Simulation summary

MS2 predicts that GeSi5 (P2/c) has a volume of 20.4 Å³ per atom.

rev-vdW-DF2 gives SbS2 (C2/m) a volume of 25.1 Å³ per atom.

GFN1-xTB (tight binding) predicts that InAl5P6 (C222) (-0.75% biaxial strain in the (001) plane) has a volume of 22.1 Å³ per atom.

HSEsol predicts that La3Ni2O6 (I4/mmm) has a volume of 13.3 Å³ per atom. Experiment gives it a volume of 13.83 Å³/atom (298 K, diffraction).

HSE06 gives Ga7P2Bi4Sb (R3m) a volume of 28.0 Å³ per atom.

HSE06 predicts that Ba3CaTi4O10 (I4/mmm) has a volume of 13.9 Å³ per atom.

PBEsol gives ordered Cd0.625Hg0.375Se0.75Te0.25 (R3m) (+0.75% uniaxial deformation along [1-100]) a volume of 29.9 Å³ per atom.

PBEsol predicts that CaCuFeGe2 (I-4m2) (remark: not the ground state) has a volume of 16.8 Å³ per atom.

GAM gives Ca3Y (Cmmm) (under an applied pressure of 4 GPa) a volume of 33.9 Å³ per atom.

SevenNet-l3i5 (machine-learned potential) predicts that ordered Ge0.6Sn0.4Se0.2Te0.8 (Imm2) ((001)-plane biaxial strain: +3%) has a volume of 30.4 Å³ per atom.

HSE06 predicts that YI3O9 (P21/c) (remark: doubtful: the cell isn't fully relaxed) has a volume of 16.1 Å³ per atom.

PBEsol gives ZrRh6Au2 (Immm) a volume of 15.0 Å³ per atom.

r²SCAN gives AlNi2Cu5 (C2/m) a volume of 11.4 Å³ per atom.

PET-OMat-S (machine-learned potential) gives MnGe4Te5 (I4) (remark: not the ground state) a volume of 27.3 Å³ per atom.

HSE06+D3 gives C2H12Ga2N2 (P21/c) (under an applied pressure of 0.5 GPa) a volume of 9.2 Å³ per atom.

PBEsol gives Hf5Ge3 (P63/mcm) (under an applied pressure of 8 GPa) a volume of 17.6 Å³ per atom.